compound; symmetry; case; functional; computed smallest direct gap [eV]; measured
Al2GaNP2; P3m1; (11-20) surface, 5.5 Å film; HSE03; 1.379; -
As1 Ga3 P2(100) slab; Imm2; film thickness 5.8 Å; HSE06@PBE; 1.493; -
zirconium germanate(100) slab; Cmmm; film thickness 9.8 Å; HSE06@PBE; 2.387; -
Pt1 S3 Se3 Sn2; Cm; -; HSEsol; 1.562; -
Cl1 N1 Zn2(010) slab; Pna21; film thickness 3.6 Å; DFT-PBEsol; 2.146; bulk Cl1 N1 Zn2 (Pna21): band gap = 3.21 eV
α-Ga2O3; R-3c; -; PBE0@PBE; 4.884; smallest direct gap = 5.3 eV (α (corundum))
As1 In2 N1(11-20) slab; P3m1; film thickness 3.9 Å; DFT-PBEsol; 1.373; -
HfZrP2Cl2; Pm; -; HSE06@PBE; 2.593; -
Cd1 O2 Zn1; -; thin (11-20)-oriented layer, thickness ≈ 8 Å, indices referred to the ordered cell, Sn substituted for the outermost Cd; HSE06@PBE; 2.424; -
lonsdaleite silicon(0001) slab; -; H-capped slab of thickness 15.8 Å; GLLB-SC; 1.871; bulk Si (diamond structure, Fd-3m): smallest direct gap = 3.35 eV (at Gamma point)
C2 Ga1 Nb1(10-10) slab; P63mc; film thickness 5.9 Å; HSE06@PBE; 0.607; -
Al1 As1 P1 Sc1(100) slab; Pmn21; film thickness 6.1 Å; HSEsol; 1.496; -
zinc-blende BP; F-43m; (110) surface, 9.6 Å film; hybrid DFT (HSE06); 2.345; BP (F-43m): smallest direct gap = 4.25 eV (film, photo- and electroreflectance)
Ge1 O4 Sn1(001) slab; P21/c; film thickness 5.1 Å; HSE06@PBE; 2.572; -
gallium bismuthide; -; thin (110)-oriented layer, thickness of about 9 Å, with substitution of the outermost Bi by As; HSEsol; 0.463; -
Ge4 Si1(100) slab; C2/m; H-capped slab of thickness 5.8 Å; DFT-PBE; 1.689; Si0.2Ge0.8 (hexagonal (lonsdaleite, 2H) random alloy, P63/mmc): band gap = 0.57 eV (nanostructure, 4 K, photoluminescence)
orthorhombic tridymite (silicon dioxide); C2221; (110) slab, film thickness 13.2 Å; HSE06@PBE; 3.543; bulk SiO2 (P42/mnm): optical gap = 8.75 eV (single crystal, 290 K, optical absorption threshold)
AgBiAsCl; R3m; sheet, 1 layer; PBE+D3(BJ); 0.751; -
magnesia(001) slab; Fm-3m; film thickness 8.4 Å; DFT-PBE; 3.630; bulk MgO (Fm-3m): band gap = 7.7 eV (direct, optical)
ilmenite-type sodium niobium oxide(10-11) slab; R-3; film thickness 17.9 Å; HSE03; 5.202; bulk NaNbO3 (Pbcm): smallest direct gap = 4.45 eV (295 K, spectroscopic ellipsometry)
Hf1 O4 W1(100) slab; P21; film thickness 9.9 Å; DFT-PBE; 0.441; -
double perovskite strontium zinc tungstate(010) slab; P21/c; film thickness 5.6 Å; PBE0@PBE; 5.515; -
lonsdaleite germanium(10-10) slab; -; H-capped slab of thickness 10.4 Å; DFT (LDA); 0.613; -
Ge4 S1 Sn1 Te4(11-20) slab; R3m; film thickness 4.2 Å; WC; 0.783; -
In3PAs2; Imm2; (100) surface, 6.4 Å film; hybrid DFT (HSE06); 1.528; bulk In3PAs2 (alloy, F-43m): band gap = 0.7 eV (0 K, transmission edge and photoluminescence)
In1 K1 S2(11-20) slab; R-3m; film thickness 3.9 Å; HSE06@PBE; 3.746; -
indium monosulfide; P63/mmc; two-dimensional crystal, number of layers: 2; PBE0@PBE; 2.842; bulk InS (β, orthorhombic): smallest direct gap = 2.58 eV
As5 Ga3 In2(11-20) slab; R3m; film thickness 4.1 Å; DFT-PBE; 1.768; Ga0.6In0.4As (alloy, F-43m): band gap = 0.9 eV (polycrystal, direct, n-type, extrapolated to 0 K, optical absorption)
Al2 As3 Ga1(100) slab; I-4m2; film thickness 8.0 Å; DFT-PBEsol; 1.516; -
WMoTe4; Cm; sheet, 1 layer; optB88-vdW; 1.171; -
Hf1 O3 Sn1; R-3; two-dimensional crystal, number of layers: 2; DFT (LDA); 3.319; -
c-boron nitride; -; -; HSE06@PBE; 10.55; BN (hexagonal (h-BN), P63/mmc): smallest direct gap = 6.4 eV (film, 300 K, photocurrent spectroscopy)